Simulation summary

compound & symmetry & case & method & remark & result & observed \\
\hline
BaSnMoO6 & Pc, monoclinic & - & DFT-r2SCAN & - & magnetic moment per atom 0.0 μ_B/atom & - \\
rhombohedral lanthanum aluminate & R-3c, rhombohedral & - & G0W0 from r2SCAN, before the exciton & - & calculated G0W0 band gap without excitonic effects 6.31 eV & - \\
RhMo2Te4 & P-1, triclinic & - & r2SCAN+rVV10 & - & mean atomic volume 22 A^3/atom & - \\
YSc2Ge & Cmcm, orthorhombic & - & DFT-r2SCAN & - & density 4.41 g/cc; signed distance to the hull of all other phases (positive above) 44 meV atom⁻¹; E_coh 4.61 eV/atom; D(E_F) 0.90 per eV per atom & - \\
Ge2WO5 & P21, monoclinic & - & DFT-r2SCAN & - & density 7.21 g/cc; signed distance to the hull of all other phases (positive above) 82 meV atom⁻¹; E_coh 5.51 eV/atom & - \\
Mg3SnP2Se2 & Pmmm, orthorhombic & - & r2SCAN+rVV10 & - & density 3.21 g/cc; signed distance to the hull of all other phases (positive above) 68 meV atom⁻¹; E_coh 3.55 eV/atom & - \\
Mg3O2(SeO3) & P21/c, monoclinic & - & r2SCAN+rVV10 & - & calculated band gap 4.3 eV & - \\
silver tantalate & R-3c, rhombohedral & - & DFT-r2SCAN & - & heat of formation -2.2 eV/atom & - \\
WTc3O12 & Im-3m & - & DFT-r2SCAN & - & mean atomic volume 13 A^3/atom & - \\
Y2AgNiO5 & P3 & - & r2SCAN+U & - & density 5.84 g/cc; signed distance to the hull of all other phases (positive above) 76 meV atom⁻¹; D(E_F) 0.09 per eV per atom & - \\
AuIrO4 & C2/m, monoclinic & - & r2SCAN+rVV10 & the magnetic order is undecided & magnetic moment per atom 0.1 μ_B/atom & - \\
lanthanum tritelluride & Cmcm, orthorhombic & - & r2SCAN+rVV10 & - & calculated band gap 0.0 eV & band gap 0 eV (a metal, no gap) \\
AcAg3Sc2O6 & P63/mcm, hexagonal & - & DFT-r2SCAN & - & heat of formation -2.4 eV/atom & - \\
Rb3NbTe4 & I-43m, cubic & (110) face & r2SCAN+rVV10 & perhaps lowered by a distortion & surface formation energy 0.5 J m-2 & - \\
In2SnO2 & P3m1, trigonal & - & r2SCAN+rVV10 & - & mean atomic volume 18 A^3/atom & - \\
BaCr2RuO6 & Cmcm & - & r2SCAN+U & - & calculated smallest direct band-gap energy E_g,dir 0.61 eV & - \\
silver hexafluorophosphate & Fm-3m, cubic & - & AFQMC on cohesion (against r2SCAN) & - & AFQMC correction to E_coh -0.04 eV/atom & - \\
KSrTiRuO6 & Pmmm, orthorhombic & - & DFT-HSE06 & - & calculated smallest direct band-gap energy E_g,dir 2.47 eV & - \\
defect chalcopyrite HgAl2Se4 & - & - & DFT-r2SCAN & - & bulk modulus B_0 38 GPa & bulk modulus 66 GPa (defect chalcopyrite) \\
MgCd2As2 & P-3m1, trigonal & - & r2SCAN+rVV10 & - & first-step O2 uptake by mass 4.0 % & - \\
LiMg2AlTe4 & I-42m, tetragonal & - & r2SCAN+rVV10 & - & magnetic moment per atom 0.0 μ_B/atom & - \\
Ba4SiP4 & P-43n, cubic & - & LAK & - & calculated band gap 1.5 eV & - \\
CoPd5SiB & Pmc21, orthorhombic & double counting: fixed, bands: r2scan, kelvin: 600 & r2SCAN+DMFT at 600 K with a fixed double counting & - & DMFT magnetic-ion character of the band-edge states (lesser of the two edge values, 0 if there is no gap or a broad band defines it) 0.00 % & - \\
Ti2Te3 & Pbcn, orthorhombic & - & r2SCAN+rVV10 & - & modulus of rigidity 34 GPa; Young's modulus of elasticity 86 GPa & - \\